Simulation summary

Task: estimate the DFT-HSE06 result for Ti2CrS2Se4 [P3m1].
Answer: magnetic moment 0.25 μB/atom

Task: estimate the DFT-r2SCAN result for Na3V6O13 [C2/m, No. 12].
Answer: magnetic moment 0.32 μB/atom

Task: estimate the PBE0 result for thiospinel zinc thiochromite (-1.5% [001] uniaxial strain).
Answer: magnetic moment 0.86 μB/atom
In the lab, unstrained ZnCr2S4 (Fd-3m) shows a saturation moment per atom of 0.8571 μB (single crystal, in a saturating field, 1.5 K, pulsed-field magnetisation).

Task: estimate the revPBE result for MnMoSi2 [P2_1, No. 4].
Answer: magnetic moment 0.46 μB/atom

Q: What does rSCAN give for MnFe3 [P4/mmm, No. 123] ((110) plane strained biaxially by +1%)?
A: The magnetic moment is 2.75 μB/atom.

Q: What does DFT-PBEsol give for Li2NiAlO4 [C2/m, No. 12] ((001) plane strained biaxially by -1.5%)?
A: The magnetic moment is 0.12 μB/atom.

Task: estimate the DFT-PBE result for A15 V3Ga [Pm-3n] (spins alternating (111) planes).
Answer: magnetic moment 0.00 μB/atom

Task: estimate the DFT (LDA) result for PtFeNi6 [Cmmm, No. 65].
Answer: magnetic moment 0.80 μB/atom